First-principles data

Within r²SCAN, NaIn3P2Te2 (P-4m2, no. 115) is found to have a hole eff. mass (directional harmonic avg.) of 0.880 m0. Ta2HfW5 (Pmm2) was studied in HSE, where its volume per atom equals 17.1 Å³/atom. Experiment gives PtTe2 (P-3m1) a volume of 24.43 Å³/atom (diffraction). PtTe2 (Pnnm, no. 58) was studied in optB88-vdW, where its volume per atom equals 27.6 Å³/atom. Within LDA, CaAl2C2 (P-3m1, no. 164) is found to have a bulk modulus K of 139 GPa. Within GGA-PBEsol, BeHg3S2Se2 (Fmm2, no. 42) (+2% (001) biaxial strain, out-of-plane dimension fixed) (remark: without LO-TO splitting) is found to have a highest phonon wavenumber at q = 0 (without LO–TO splitting) of 493 1/cm. Within r²SCAN, ZrWSi (P-62m, no. 189) (remark: doubtful) is found to have an e-ph resistivity at room temperature (I ∥ ab) of 249.0 μΩ-cm, a ρ_ph(300 K) along c of 85.23 μΩ-cm, an electron-phonon coupling parameter of 1.155 and a mean free path l_e of conduction electrons at room temperature of 1.249 nm. ordered Sc0.25Al0.75N (R3m, no. 160) ((0001) biaxial strain, ε = +0.75%) was studied in HSEsol, where its calculated E_g^dir equals 4.372 eV. CdInGaSiO6 (R3, no. 146) was studied in MACE-MPA-0 (machine-learned potential), where its bulk modulus K equals 170 GPa. Within HSE, Fe5Pb (P-3m1, no. 164) is found to have a net magnetization of 2.39 μB/atom. Within GGA-PBEsol, BaNi2Ga2 (C2/m, no. 12) is found to have a calculated energy band gap of 0.00 eV. ordered Sc0.5Ga0.5N (R-3m, no. 166) was studied in PET-OMat-S (machine-learned potential), where its volume per atom equals 10.7 Å³/atom. Within r²SCAN+rVV10, Mg2AuRh (P4/mmm, no. 123) is found to have a near-Fermi-level density of states (DOS, window half-width ≈ 0.2 eV) of 0.257 states/eV per atom.